## orthorhombic BiIn5Se4 (No. 71)
DFT-PBEsol results
B_0: 54 GPa

## tetragonal Mo3NbTa2 (No. 139), I4/mmm order with 67% unlike pairs
PET-OMat-S (machine-learned potential) results
B_0: 219 GPa

## monoclinic TeSe2 (No. 5)
DFT (LDA) results
remark: doubtful: it relaxed to a cell whose proportions differ from the given one's by over 8%
B_0: 53 GPa

## tetragonal NiHf4As (No. 124)
DFT-PBEsol results
B_0: 142 GPa

## orthorhombic NiFeNb (No. 28)
DFT-PBEsol results
B_0: 230 GPa

## hexagonal TaTi2C (No. 194)
DFT-HSE06 results
remark: doubtful: the cell is unstable against strain in DFT
B_0: 184 GPa

## cubic Ta2Mg2O7 (No. 227)
DFT-PBEsol results
B_0: 144 GPa

## Fe4Mn8In3Ga (Pm-3m)
MACE-MPA-0 (machine-learned potential) results
B_0: 111 GPa

## orthorhombic GaAuSr2 (No. 38)
DFT-HSE06 results
B_0: 31 GPa

## Rb6O2ClBr (Cmmm)
DFT-PBEsol results
B_0: 19 GPa

## Sr3SnSe (Pm-3m)
optB88-vdW results
B_0: 34 GPa

## rhombohedral CaPS3 (No. 148)
PET-OMat-S+D3(BJ) (machine-learned potential) results
B_0: 27 GPa

## monoclinic Sn3Ag8 (No. 12)
SevenNet-0 (machine-learned potential) results
B_0: 68 GPa

## trigonal K2CsI3 (No. 164)
DFT-PBEsol results
B_0: 11 GPa

## tetragonal Cu4Sc3 (No. 139)
SevenNet-0 (machine-learned potential) results
B_0: 99 GPa

## cubic CoHfLiGe (No. 216)
MACE-MPA-0 (machine-learned potential) results
B_0: 160 GPa

## monoclinic ordered Ba0.5Sr0.25Ca0.25Se0.75S0.25 (No. 12), C2/m order with 50% unlike pairs
SevenNet-l3i5 (machine-learned potential) results
B_0: 40 GPa

## tetragonal Co2NiTi (No. 123)
DFT-r2SCAN results
remark: doubtful
B_0: 188 GPa

## tetragonal LiAg2SbTe4 (No. 121)
PET-OMAD-S+D3(BJ) (machine-learned potential) results
B_0: 37 GPa

## hexagonal SnSe (tin selenide) (No. 187)
PET-OMat-S (machine-learned potential) results
B_0: 42 GPa
measured: SnSe (Pnma): bulk modulus 31 GPa (isothermal)

## Ru2CuAl4 (I4/mmm)
DFT-r2SCAN results
B_0: 143 GPa

## orthorhombic ZnNb4 (No. 69)
MACE-MPA-0 (machine-learned potential) results
B_0: 165 GPa

## tetragonal RhLa3Se2 (No. 139)
PET-OMat-S (machine-learned potential) results
B_0: 64 GPa

## tetragonal ordered Hf0.5Zr0.5Zn6In (No. 139), on the lattice of HfZrPd12In2
DFT-PBEsol results
B_0: 109 GPa

## tetragonal NiPtFe2N (No. 123)
DFT-r2SCAN results
B_0: 220 GPa

## B2 PdCu (Pm-3m)
DFT-r2SCAN results
B_0: 173 GPa

## ScNi4Li (F-43m)
SevenNet-l3i5 (machine-learned potential) results
B_0: 141 GPa

## cubic Co2Pu (No. 227)
DFT-r2SCAN results
remark: doubtful: the cell is unstable against strain in DFT
B_0: 135 GPa

## La6C2InSb (Fm-3m)
DFT-r2SCAN results
B_0: 64 GPa

## orthorhombic PdIr3 (No. 59), on the lattice of Co3Pd
PET-OMat-S (machine-learned potential) results
B_0: 744 GPa

## tetragonal MnCaAs (No. 129), at 4.5 GPa
DFT-r2SCAN results
remark: doubtful
B_0: 79 GPa

## orthorhombic NbTe3 (No. 63)
rVV10 results
B_0: 42 GPa